{"compound": "Ge2Te5", "space_group": "C2/m", "method": "LDA", "calculated band gap [eV]": 0.24}
{"compound": "Sr3Cu2Zn2As4", "space_group": "P-3m1", "system": "-1.2% biaxial strain in the (0001) plane", "method": "r2SCAN", "remark": "doubtful: the gap is so narrow that the bands may be crossed or inverted", "calculated band gap [eV]": 0.07}
{"compound": "BaRu3Cu2", "space_group": "P6/mmm", "method": "HSE06", "calculated band gap [eV]": 0.00}
{"compound": "Xe", "space_group": "Im-3m", "experimental value": "Xe (Fm-3m): band gap 9.29 eV", "method": "GW (G0W0 from PBEsol)", "calculated band gap [eV]": 9.52}
{"compound": "Pd2AuTe6", "space_group": "P-31c", "method": "HSE06", "calculated band gap [eV]": 0.00}
{"compound": "Ca2Ru3O8", "space_group": "C2/m", "method": "r2SCAN", "calculated band gap [eV]": 0.00}
{"compound": "GeH3Cl", "space_group": "Cmc21", "method": "HSE06+D3", "calculated band gap [eV]": 6.14}
{"compound": "LuInSn2", "space_group": "P4/nmm", "system": "+4.5% shear strain between [110] and [001]", "method": "HSEsol", "calculated band gap [eV]": 0.00}
{"compound": "InGeSb", "space_group": "R3m", "method": "PBEsol", "calculated band gap [eV]": 0.00}
{"compound": "EuMg5", "space_group": "P6/mmm", "method": "LDA", "calculated band gap [eV]": 0.00}
{"compound": "ZrZnInAl", "space_group": "Pmmm", "method": "LDA", "calculated band gap [eV]": 0.00}
{"compound": "Co2Al2Pb", "space_group": "P-3m1", "method": "HSE06", "calculated band gap [eV]": 0.00}
{"compound": "HgGe2SnSe4", "space_group": "Cmmm", "method": "HSE06", "calculated band gap [eV]": 0.00}
{"compound": "Fr2HfF6", "space_group": "P-3m1", "method": "SG4", "calculated band gap [eV]": 6.93}
{"compound": "Ta3Zr2Fe2", "space_group": "C2/m", "system": "-2.4% biaxial strain in the (001) plane", "method": "HSE06", "calculated band gap [eV]": 0.00}
{"compound": "L10 CoPt", "space_group": "P4/mmm", "system": "-2.25% biaxial strain in the (001) plane", "experimental value": "unstrained CoPt (phase not stated): band gap 0 eV (metallic, no gap)", "method": "HSE06", "calculated band gap [eV]": 0.00}